First-principles data

cubic BaO₃Sn [Pm3̄m], at 10 GPa; DFT (PBEsol); lattice constant a 4.050 Å; density 7.598 g/cm³; mean distance to the nearest neighbour 2.193 Å; shortest distance from O to its first shell of neighbours 2.025 Å; longest distance from O to its first shell of neighbours 2.025 Å; change in volume -5.537 % [experiment: BaO3Sn (cubic, Pm-3m) at ambient pressure: a = 4.117 Å, density = 7.24 g/cm³ (298 K)]
alpha-Sc; DFT (PBEsol); lattice constant a 3.278 Å; lattice constant c 5.080 Å; density 3.158 g/cm³; mean distance to the nearest neighbour 3.168 Å [experiment: a = 3.309, c = 5.268 Å (hcp), density = 2.99 g/cm³ (hexagonal, 298 K)]
Nb2CSn MAX phase [P63/mmc]; DFT (PBEsol); lattice constant a 3.232 Å; lattice constant c 13.75 Å; density 8.446 g/cm³; mean distance to the nearest neighbour 2.380 Å [experiment: a = 3.247, c = 13.771 Å (293 K, powder X-ray diffraction), density = 8.4 g/cm³ (theoretical density from lattice parameters)]
GaAl3N4 [I-42m]; DFT (PBEsol); lattice constant a 4.407 Å; lattice constant c 8.812 Å; density 4.011 g/cm³; mean distance to the nearest neighbour 1.900 Å
rhombohedral AsB₂Sb [R3m], at 8 GPa; DFT (PBEsol); lattice constant a 3.475 Å; lattice constant c 17.08 Å; density 6.089 g/cm³; mean distance to the nearest neighbour 2.075 Å; shortest distance from As to its first shell of neighbours 2.016 Å; longest distance from As to its first shell of neighbours 2.104 Å
rhombohedral GeTe, +1.6% biaxial strain in the (0001) plane; DFT (r2SCAN); lattice constant a 4.254 Å; lattice constant c 10.84 Å; density 5.874 g/cm³; mean distance to the nearest neighbour 2.839 Å; shortest distance from Ge to its first shell of neighbours 2.839 Å; longest distance from Ge to its first shell of neighbours 3.289 Å [experiment: unstrained GeTe (R3m): a = 4.16, c = 10.677 Å (powder XRD), density = 6.2 g/cm³]
bcc Nb; DFT (PBEsol); lattice constant a 3.271 Å; density 8.820 g/cm³; mean distance to the nearest neighbour 2.832 Å; shortest distance from Nb to its first shell of neighbours 2.832 Å; longest distance from Nb to its first shell of neighbours 2.832 Å [experiment: a = 3.294 Å, density = 8.57 g/cm³ (cubic, 298 K)]
rhombohedral AlAsBN [R3m], +0.8% biaxial strain in the (10-10) plane; DFT (r2SCAN); lattice constant a 3.249 Å; lattice constant c 16.38 Å; density 4.191 g/cm³; mean distance to the nearest neighbour 1.800 Å; shortest distance from As to its first shell of neighbours 2.048 Å; longest distance from As to its first shell of neighbours 2.056 Å